Simulation summary

Calculations on Cd2Zn3Se2Te3 [R3m, No. 160] with MACE-MPA-0 (machine-learned potential) yield a lowest optical phonon at the zone centre (negative if imaginary) of 24.01 cm⁻¹.

With DFT-PBEsol, we obtain for Be3Mn [Pm-3m] a lattice constant a of 3.224 Å, a density of 4.064 g/cm³, a mean distance to the nearest neighbour of 2.279 Å and a shortest distance between two atoms of 2.279 Å.

With DFT-PBE, we obtain for Pt5NiSi3 [Amm2, No. 38] a density of states within about 0.2 eV of the Fermi level of 0.221 states/eV per atom.

Calculations on In6PSb5 [P-3m1] with PET-OMAD-S (machine-learned potential) (remark: without LO-TO splitting) yield a highest zone-center phonon of 164 cm-1.

Calculations on a two-dimensional (2D) nanosheet of NbSSe [R3m, No. 160] (2 layers) with rev-vdW-DF2 yield a cleavage energy of 0.45 J/m2.

With DFT-r2SCAN, we obtain for the (010) surface of PtPd2Ni3Si3 [Amm2] (21.3 Å film) a work function of 4.76 eV.

Calculations on a neutral vacant nitrogen site (Va_N) (site 4 of 6) in InGa4AlN6 [P3m1, No. 156] (36-atom cell) with DFT-PBEsol yield a mean outward shift of the defect site's first shell of neighbours of -0.051 Å and a largest shift of a host atom of 0.109 Å.

With DFT-r2SCAN, we obtain for a neutral vacant titanium site (Va_Ti) in TiSb2 [I4/mcm, No. 140] (24-atom cell) a mean outward shift of the defect site's first shell of neighbours of 0.028 Å and a largest shift of a host atom of 0.092 Å.

With revPBE, we obtain for oxygen substituting for nitrogen (O_N) (next to 6 Hf) in Hf3Zr2N5 [R-3m, No. 166] (20% O) a density of states within about 0.4 eV of the Fermi level of 0.344 states/eV per atom.

With MACE-MPA-0 (machine-learned potential), we obtain for the NiCuAl2(110) surface [P4/mmm, No. 123] (4.1 Å film) a surface energy of 1.29 J/m2.

With DFT-PBEsol, we obtain for the alpha-HGaO2(010) surface [Pnma, No. 62] (6.0 Å film) a surface energy of 1.14 J/m2.

Calculations on the orthorhombic FeTe2(010) surface (9.4 Å film) with RPBE (remark: doubtful) yield a density of states at the Fermi level of 0.833 states/eV per atom.

With DFT-PBE, we obtain for GeSi3O8 [P2/m] a lattice constant a of 4.291 Å, a lattice constant b of 2.747 Å, a lattice constant c of 8.607 Å and a β of the conventional cell of 90.29 °.

Calculations on Ni3Al [Fm-3m, No. 225] with EAM (force field) yield a volume of 12.3 Å³/atom.

With rVV10, we obtain for a two-dimensional (2D) nanosheet of GeBiSbTe4 [R3m, No. 160] (1 layer) a mean distance to the nearest neighbour of 3.036 Å, a height between the outermost atoms of 11.44 Å and a lattice constant a of 4.338 Å.

Calculations on Ba3PbTi4O12 [I4mm] with PBE+U (remark: doubtful) yield a hole mass (harmonic mean over directions) of 1.353 m_e.

With DFT (LDA), we obtain for the orthorhombic NiGe(010) surface [Pnma, No. 62] (3.5 Å film) a density of states within about 0.2 eV of the Fermi level of 0.771 states/eV per atom.

With DFT-PBEsol, we obtain for chlorine substituting for sulfur (Cl_S) in MgAl2S2Se2 [I4_1md, No. 109] (12.5% Cl) a lattice constant a of 7.422 Å, a lattice constant c of 10.42 Å, a mean distance from the doped site to its 4 nearest neighbours of 2.675 Å and a change in volume per atom of 0.964 %.

With PET-OMat-S (machine-learned potential), we obtain for ScInN2 [P4/mmm, No. 123] a volume of 12.3 Å³/atom.

With r2SCAN+D3(BJ), we obtain for a sheet of CdGeI6 [P312] (2 layers) an electron affinity of 5.96 eV.

Calculations on lead substituting for strontium (Pb_Sr) in cubic SrTiO3 (1 in 8) with DFT-PBE yield a lattice constant a of 3.942 Å, a mean distance from the doped site to its 12 nearest neighbours of 2.811 Å and a change in volume per atom of 0.287 %.

Experimentally, InSe (P-6m2) has a band gap of 1.31 eV (4 K, near-band-edge photoluminescence peak). With HSE06@PBE, we obtain for epsilon-InSe [P-6m2] a calculated band gap of 0.89 eV.

With rev-vdW-DF2, we obtain for bromine substituting for tellurium (Br_Te) (next to 2 Pt and 1 Zr) in ZrPtS2Te2 [Pm, No. 6] (1 in 8) a density of states within about 0.4 eV of the Fermi level of 0.287 states/eV per atom.

With DFT-r2SCAN, we obtain for a neutral vacant tellurium site (Va_Te) in Pb3Se2Te [Immm, No. 71] (30-atom cell) a mean outward shift of the defect site's first shell of neighbours of -0.111 Å and a largest shift of a host atom of 0.248 Å.

With DFT-PBE, we obtain for the InAlO3(100) surface [C2/m, No. 12] (19.2 Å film) an electron affinity of 4.22 eV.

Calculations on In4Sb3As [P-43m] with DFT-PBE (remark: doubtful: the k-mesh, or the interpolation on it, may be too coarse) yield a shear modulus (Hill average) of 13.50 GPa, a Young's modulus (Hill average) of 36.31 GPa, a Poisson's ratio (Hill average) of 0.344, a Vickers hardness (empirical estimate) of 2.039 GPa, a longitudinal speed of sound in a polycrystal of 3.255 km/s and a transverse speed of sound in a polycrystal of 1.586 km/s.

In experiments on undoped BN (hexagonal, P63/mmc), the band gap is 5.9 eV. Calculations on Zn substituting for B in w-boron nitride (1/18 substitution) with DFT-HSE06 yield a calculated widest gap near the Fermi level of 5.694 eV, a calculated gap between filled and empty levels of 0.000 eV and a largest spin moment on one atom of 0.156 μB.

With DFT-PBEsol, we obtain for a neutral Si interstitial in 6R-CaSi2 [R-3m] (24-atom cell) a density of states within about 0.4 eV of the Fermi level of 0.260 states/eV per atom.

With LAK, we obtain for the (11-20) surface of Cd2Zn3S3Se2 [R3m] (5.9 Å film) (remark: doubtful: it includes the strain energy of another functional's geometry) a surface energy of 0.47 J/m2.

With DFT-PBEsol, we obtain for the MnAs(100) surface [Pnma, No. 62] (5.4 Å film) a surface energy of 2.08 J/m2.

Calculations on BaHgO2 [R-3m, No. 166] with DFT-PBE yield a formation energy of -1.62 eV/atom.

Experiment gives undoped AlF3 (R-3c) a band gap of 11.0 eV (approximate value). With HSE06@PBE, we obtain for a neutral vacant fluorine site (Va_F) in alpha-AlF3 (32-atom cell) a calculated widest gap near the Fermi level of 6.264 eV, a calculated gap between filled and empty levels of 2.608 eV, a net spin moment of the cell of 1 μB and a largest spin moment on one atom of 0.099 μB.